Simulation summary

NiO (Fm3̄m), (0 0 1) surface, film 4.1 angstroms in thickness by HSE06 (remark: not the ground state) → highest spin magnetic moment among all atomic sites 1.717 Bohr magnetons
NiPS₃ (C2/m) by PBE+D3(BJ) → highest spin magnetic moment among all atomic sites 1.078 Bohr magnetons; vs experimental value: ordered moment = 1.05 μB (monoclinic layered honeycomb, for Ni, quoted from earlier experiment)
Heusler CrFe₂Al by PBEsol → highest spin magnetic moment among all atomic sites 0.948 Bohr magnetons
KCrSb₂S₇ (C2) by PBEsol0 → highest spin magnetic moment among all atomic sites 2.950 Bohr magnetons
CrTaO4 (Pmn21) by HSE06 → highest spin magnetic moment among all atomic sites 2.373 Bohr magnetons
β-Mn₂V₂O₇, (0 1 0) surface, film 4.3 angstroms in thickness by LDA → highest spin magnetic moment among all atomic sites 3.557 Bohr magnetons
NaCrSe₂ (R3̄m), (112̄0) surface, film 7.3 angstroms in thickness by LDA → highest spin magnetic moment among all atomic sites 2.909 Bohr magnetons
CrSiTe₃ (R3̄), 2D form, number of layers: 2 by LDA → highest spin magnetic moment among all atomic sites 3.499 Bohr magnetons
CrMnO₄ (P2₁/m) by LDA → highest spin magnetic moment among all atomic sites 2.733 Bohr magnetons
YTiAl₂O₆ (R3), Pb dopant on an Al site (Pb_{Al}) (site 1 of 2), x_Pb = 12.5% by r²SCAN → highest spin magnetic moment among all atomic sites 0.819 Bohr magnetons
CdMnBr3Cl, sheet by WC → highest spin magnetic moment among all atomic sites 4.362 Bohr magnetons
Hf₅Co₄Ni (P4/mmm) by MS2 (remark: doubtful) → highest spin magnetic moment among all atomic sites 1.394 Bohr magnetons
MnBi2Se2Te2 (R-3m), sheet, 2 layers by PW91 → highest spin magnetic moment among all atomic sites 4.457 Bohr magnetons
Ag₂CeYSe₄ (C2/m), (1 0 0) surface, film 12.3 angstroms in thickness by PBEsol → highest spin magnetic moment among all atomic sites 0.913 Bohr magnetons
Ga₅AlAs₆ (R3), neutral As-on-Al antisite defect (As_{Al}), supercell of 48 atoms by r2SCAN+rVV10 → highest spin magnetic moment among all atomic sites 0.000 Bohr magnetons
NiWO4 (P2/c) by r²SCAN → highest spin magnetic moment among all atomic sites 1.674 Bohr magnetons; vs experimental value: ordered moment = 2.25 μB (single crystal, for Ni, single-crystal neutron diffraction)
CoV₂O₆ (C2/m) by PBEsol → highest spin magnetic moment among all atomic sites 2.318 Bohr magnetons; vs experimental value: ordered moment = 4.77 μB (for Co, 4 K, neutron powder diffraction)
HfZrSi₂O₈ (Pm), neutral Si-site vacancy (V_{Si}) (site 2 of 2), supercell of 24 atoms by PBE → highest spin magnetic moment among all atomic sites 1.141 Bohr magnetons
CuNi₂O₄ (Fd3̄m) by PBE → highest spin magnetic moment among all atomic sites 0.424 Bohr magnetons, ΔH_mix relative to Ni₃O₄ (Fd3̄m) and Cu₃O₄ (Fd3̄m) -103.0 meV atom⁻¹
CoIr₂ (C2/c), (0 0 1) surface, film 8.6 angstroms in thickness by PBEsol (remark: doubtful) → highest spin magnetic moment among all atomic sites 1.362 Bohr magnetons
Fe, (001) film, about 8 Å thick, with Ni for the outermost Fe by PBEsol → highest spin magnetic moment among all atomic sites 2.391 Bohr magnetons
Na₂CoFeF₆ (C2/m) by PBE → highest spin magnetic moment among all atomic sites 3.484 Bohr magnetons
W₃MoO₁₂ (Cm), N dopant on an O site (N_{O}) (site 6 of 7), x_N = 8.33% by r²SCAN (remark: doubtful) → highest spin magnetic moment among all atomic sites 0.592 Bohr magnetons
Gd₂O₃, (0001)-oriented film, ca. 12 Å thick by PBEsol → highest spin magnetic moment among all atomic sites 6.761 Bohr magnetons
Ti₂TaVO₈ (P1) by HSE06 → highest spin magnetic moment among all atomic sites 1.503 Bohr magnetons
VAl₃O₆ (R3) by vdW-DF-C09 → highest spin magnetic moment among all atomic sites 1.786 Bohr magnetons
Mn2Co4TlGa (R-3m) by PBE → highest spin magnetic moment among all atomic sites 2.800 Bohr magnetons
O'3-NaNiO₂, (1 0 0) surface, film 5.0 angstroms in thickness by optB88-vdW (remark: doubtful: the cells may differ in a second way, such as a distortion that only some of them made, so their differences needn't come from the stated change) → highest spin magnetic moment among all atomic sites 0.626 Bohr magnetons
Sc₂O₂S (P6₃/mmc), neutral Sc-site vacancy (V_{Sc}), supercell of 30 atoms by PBEsol → highest spin magnetic moment among all atomic sites 0.148 Bohr magnetons
inverse Heusler Mn₂CoAl (F4̄3m) by PBE+D2 (remark: doubtful) → highest spin magnetic moment among all atomic sites 2.400 Bohr magnetons
ScTiAl2O6 (R3) by PBEsol → highest spin magnetic moment among all atomic sites 0.640 Bohr magnetons, ΔH_mix relative to ScAlO₃ (R3c) and TiAlO₃ (R3c) 18.81 meV atom⁻¹
HfTiV₂O₈, 2D form by RPBE → highest spin magnetic moment among all atomic sites 1.010 Bohr magnetons